First-principles data

formula & symmetry & system & theory & remark & volume [Å³ per atom] & expt. \\
\hline
MnZn$_{3}$ & No. 166 & - & PET-OMat-S (machine-learned potential) & not the ground state & 14 & MnZn3 (Pm-3m): volume 14.38 Å³/atom (diffraction) \\
KMgSb & No. 129 & - & GGA-PBE & - & 33 & volume 31.65 Å³/atom (diffraction) \\
HfTi3O8 & C222 & +1.5% biaxial strain in the (010) plane & MACE-MPA-0+D3(BJ) (machine-learned potential) & - & 12 & - \\
chalcopyrite InGaP2 & I-42d & +3% biaxial strain in the (001) plane & GFN1-xTB (tight binding) & - & 25 & - \\
Co5Ni2SiGe3 & P-6m2 & - & PET-OMat-S (machine-learned potential) & - & 12 & - \\
Co$_{7}$Cu$_{3}$ & No. 38 & [010] axis strained uniaxially by +2% & MEAM (force field) & - & 11 & - \\
Cs$_{2}$TlFeF$_{6}$ & No. 225 & - & PBE+U & - & 21 & - \\
PdPt$_{5}$Ge$_{3}$ & No. 38 & - & GGA-PBEsol & - & 15 & - \\
CuScO$_{2}$ (copper scandium oxide) & No. 187 & at a pressure of 5 GPa & rigid-ion Morse (force field) & - & 11 & CuScO2 (P63/mmc) at ambient pressure: volume 12.74 Å³/atom (290 K, diffraction) \\
gray selenium (Se) & - & biaxially strained by +2.4% in the (11$\bar{2}$0) plane & r2SCAN+rVV10 & - & 27 & unstrained Se (P3221): volume 27.10 Å³/atom (diffraction) \\
SnSi$_{7}$ & No. 38 & biaxially strained by +2% in the (001) plane & CHGNet 0.3.0 (machine-learned potential) & - & 22 & - \\
Cd7Sb & P4/mmm & - & GGA-PBEsol & - & 22 & - \\
MgY$_{4}$ScIr$_{2}$ & No. 166 & - & GGA-PBE & - & 23 & - \\
AlBNP & P-6m2 & - & LDA & - & 14 & - \\
YBa$_{2}$TaO$_{6}$ & No. 123 & at a pressure of 12 GPa & CHGNet 0.3.0 (machine-learned potential) & - & 15 & - \\
VW & No. 65 & biaxially strained by +1% in the (001) plane & revPBE & - & 15 & - \\